Simulation summary

r²SCAN+rVV10 run on AuF2 (space group No. 71) finished: mean electron mass = 1.70 electron masses
r²SCAN+rVV10 run on Na4GeSe4·14H2O (space group No. 5) finished: mean electron mass = 0.66 electron masses
r²SCAN run on Ca2Pt3O8 (space group R-3m) finished: mean electron mass = 1.70 electron masses
r²SCAN run on BaCu2S2 (space group I4/mmm) finished: mean electron mass = 0.33 electron masses
r²SCAN+rVV10 run on CsCuPS3 (space group No. 14) finished: mean electron mass = 1.30 electron masses
r²SCAN run on FrSeO2F (space group P21/m) finished: mean electron mass = 1.60 electron masses
r²SCAN+rVV10 run on FrGdSe2 (space group No. 166) finished: mean electron mass = 0.52 electron masses
r²SCAN+U run on BaVF6 (space group P-1) finished: mean electron mass = 9.40 electron masses
r²SCAN run on K2CrMoN4 (space group No. 1) finished: mean electron mass = 0.92 electron masses
r²SCAN run on KSc2F7 (space group No. 65) finished: mean electron mass = 2.70 electron masses
r²SCAN+rVV10 run on Gd4Te3Se4 (space group C2/m) finished: mean electron mass = 0.78 electron masses
r²SCAN+rVV10 run on NiPS3 (space group No. 148) finished: mean electron mass = 4.20 electron masses
r²SCAN run on anti-bixbyite Zn3N2 finished: mean electron mass = 0.04 electron masses [experimental value: Zn3N2 (Ia-3): electron mass = 0.08 m_e (film)]
r²SCAN+rVV10 run on TeSe3O (space group No. 1) finished: mean electron mass = 1.30 electron masses
r²SCAN run on K2P2O5F2 (space group No. 15) finished: mean electron mass = 0.57 electron masses
r²SCAN+rVV10 run on ordered Mg0.25Hg0.5Cd0.25S (space group No. 121) finished: mean electron mass = 0.15 electron masses
r²SCAN run on La3AlVS7 (space group No. 173) finished: mean electron mass = 5.50 electron masses
r²SCAN run on HfAt2O7 (space group No. 63) finished: mean electron mass = 1.40 electron masses
r²SCAN run on Ho(SeO3)Cl (space group No. 62) finished: mean electron mass = 3.80 electron masses
r²SCAN run on Ca2LuBiO6 (space group No. 14) finished: mean electron mass = 0.73 electron masses
r²SCAN run on Mg6SiO8 (space group No. 225) finished: mean electron mass = 0.40 electron masses
r²SCAN+U run on KCrV2O7 (space group P2/c) finished: mean electron mass = 7.00 electron masses
r²SCAN run on BaReN3 (space group No. 15) finished: mean electron mass = 2.80 electron masses
r²SCAN+rVV10 run on Cs3Ta2S11 (space group No. 14) finished: mean electron mass = 7.40 electron masses